MACE-MPA-0 (machine-learned potential) predicts that BeHg3S4 (P-43m, No. 215) has a shear modulus (Hill average) of 22.18 GPa, a Young's modulus (Hill average) of 58.86 GPa, an elastic constant C11 of 73.77 GPa, an elastic constant C12 of 48.25 GPa, an elastic constant C44 of 32.11 GPa and a Poisson's ratio (Hill average) of 0.327.
r²SCAN predicts that BeTl2PbTe4 (Fmm2, No. 42) has a density of 7.344 g/cm³, a mean distance to the nearest neighbour of 2.821 Å, a lattice constant a of 11.95 Å, a lattice constant b of 12.24 Å, a lattice constant c of 21.08 Å and a mean distance from the Pb site to its 4 nearest neighbours of 2.921 Å.
r2SCAN+D4 predicts that C4H4GaI3N2 (P-1, No. 2) (under biaxial strain of -3.6% in the (010) plane) has a volume of 18.5 Å³/atom. In experiments on unstrained C4H4GaI3N2 (P-1), the volume is 19.56 Å³/atom (123 K, diffraction).
vdW-DF predicts that NiRuAl3 (Cmcm, No. 63) (remark: doubtful: it includes the strain energy of another functional's geometry) has an energy relative to the Cmmm order of 15.84 meV/atom.
DD-RSH-CAM gives Ca2TiO4 (I4/mmm, No. 139) a calculated band gap of 4.68 eV.
vdW-DF2 gives cubic SrVO3 (Pm-3m, No. 221) (+4.5% [110]/[001] shear strain) a magnetic moment of 0.16 μB/atom.
GGA-PBEsol gives MnGaB (Cmmm, No. 65) a formation energy of -0.37 eV/atom.
PET-OMat-S+D3(BJ) (machine-learned potential) gives MgCd2Hg2S5 (R3m) (remark: without LO-TO splitting) a highest zone-center phonon of 359 cm-1.
GGA-PBEsol predicts that BaSrCdP2 (Cmc21, No. 36) has a formation energy of -0.95 eV/atom.
TM gives BiAs5Se6Te3 (P3m1) (on the lattice of BiSb5Se6Te3) a calculated smallest direct gap of 0.284 eV.
HSE predicts that La4GePTe2 (Cmmm, No. 65) has a density of states within about 0.4 eV of the Fermi level of 0.262 states/eV per atom.
RS-DDH predicts that PtS2O8 (C2/m, No. 12) has a calculated band gap of 4.44 eV.
mBJ predicts that Mg2Cd2ZnS5 (Imm2, No. 44) has a hole mass (harmonic mean over directions) of 0.838 m_e and a median energy of the optical transitions of 7.872 eV.
vdW-DF-C09 gives Ir3Pt2Al5 (P4/mmm) a density of states within about 0.2 eV of the Fermi level of 0.242 states/eV per atom.
PET-MAD-S 1.6 (machine-learned potential) gives CdSnAs2 (Ama2) a volume of 28.5 Å³/atom.
GGA-PBEsol predicts that calcite-type iron(III) borate (R-3c, No. 167) has a hole mass (harmonic mean over directions) of 0.860 m_e and a largest spin moment on one atom of 3.805 μB. Experiment gives FeBO3 (R-3c) an ordered moment of 4.7 μB (for Fe, 77 K).
GGA-PBEsol gives MnGaAl (P42/mmc, No. 131) a magnetic moment of 0.42 μB/atom.
AM05 gives Hf4CoSe8 (C2/m) a density of states within about 0.4 eV of the Fermi level of 0.412 states/eV per atom, a spin polarisation near the Fermi level of -39.76 % and a largest spin moment on one atom of 1.626 μB.
r²SCAN gives ScBi3Al2O9 (C2/m, No. 12) a calculated smallest direct gap of 2.052 eV.
GGA-PBEsol gives Ca2Cu2ZnO2S2 (I4/mmm, No. 139) (under biaxial strain of -3% in the (100) plane) a hole mass (harmonic mean over directions) of 0.685 m_e, an energy relative to the unstrained cell of 15.25 meV/atom and a mean in-plane stress, positive in tension of -5.881 GPa.
DFT-LDA predicts that Nb4Ag (I4/m, No. 87) (remark: doubtful: it includes the strain energy of another functional's geometry) has a formation energy of 0.19 eV/atom.
optPBE-vdW predicts that Pt4Ni3Sn (I4/mmm, No. 139) (magnetic moments reversed on every other (100) plane) has a density of states within about 0.4 eV of the Fermi level of 1.281 states/eV per atom and a largest spin moment on one atom of 0.283 μB.
DFT-LDA gives WSn4C5 (P3m1, No. 156) a density of states within about 0.2 eV of the Fermi level of 0.234 states/eV per atom.
GGA-PBEsol gives CuAu5Ga2Bi2 (P3m1, No. 156) a volume of 21.4 Å³/atom.
N12 gives Ta6W5Nb (Immm, No. 71) a density of states within about 0.4 eV of the Fermi level of 0.893 states/eV per atom.
r²SCAN predicts that NbW5Mo (Fmm2) (-2% biaxial strain in the (010) plane) (remark: doubtful) has an energy relative to the unstrained cell of 21.95 meV/atom.
SevenNet-0 (machine-learned potential) predicts that LiFeSe2 (P63mc, No. 186) has an elastic Debye temperature of 243.3 K.
HSE12s gives Ta3NbW2Ag2 (Pmm2, No. 25) a volume of 17.3 Å³/atom.
PBEsol+D3(BJ) predicts that Al2BP2As (I-4m2) has a calculated band gap of 0.70 eV.
HSE predicts that K6OSe2 (P-3m1, No. 164) has a calculated band gap of 2.71 eV.
MACE-MPA-0 (machine-learned potential) predicts that LaCoSnN (P4/nmm, No. 129) has an elastic constant C44 of 43.98 GPa, a Poisson's ratio (Hill average) of 0.343, a longitudinal speed of sound in a polycrystal of 4.328 km/s, a transverse speed of sound in a polycrystal of 2.114 km/s and an elastic Debye temperature of 269.3 K.
HSE predicts that K4CdZnSn2 (Cm, No. 8) has a calculated band gap of 0.45 eV.